Computed values

compound, space group, system, lab value, functional, remark, volume [Å³ per atom]
rhombohedral AlBiO3, No. 160, +1.2% biaxial strain in the (0001) plane, -, revTPSS, -, 11.3
gamma-CuI, F-43m, -, volume 29.08 Å³/atom (diffraction), PBE+D3, -, 28.2
cubic BiGdPt, No. 216, -, -, r²SCAN, -, 25.6
tetragonal O6Pb2RuTi, No. 87, +0.8% uniaxial strain along [001], -, PBEsol, -, 12.1
rhombohedral AlAsInP, No. 160, +3% biaxial strain in the (0001) plane, -, PET-OMat-S (machine-learned potential), -, 26.0
SrCaTe2, R-3m, -, -, MACE-MPA-0 (machine-learned potential), -, 35.3
double perovskite Ba2CaIrO6, -, -, "volume 14.63 Å³/atom (298 K, diffraction)", PBE, not the ground state, 15.1
orthorhombic ordered PdSn0.5Ge0.5, No. 31, -, -, rVV10, -, 18.9
rock-salt InAs, Fm-3m, -, InAs (F-43m): volume 27.79 Å³/atom (diffraction), GFN1-xTB (tight binding), -, 19.5
CaCuOS, Pmmm, -, -, PBE+D4, -, 16.4
rhombohedral Cu2O (dicopper oxide), No. 166, -1.2% uniaxial strain along [1-100], unstrained Cu2O (Pn-3m): volume 12.96 Å³/atom (diffraction), PET-OMAD-S (machine-learned potential), -, 21.3
Tl2HCl, P4/mbm, -, -, PBE, -, 25.8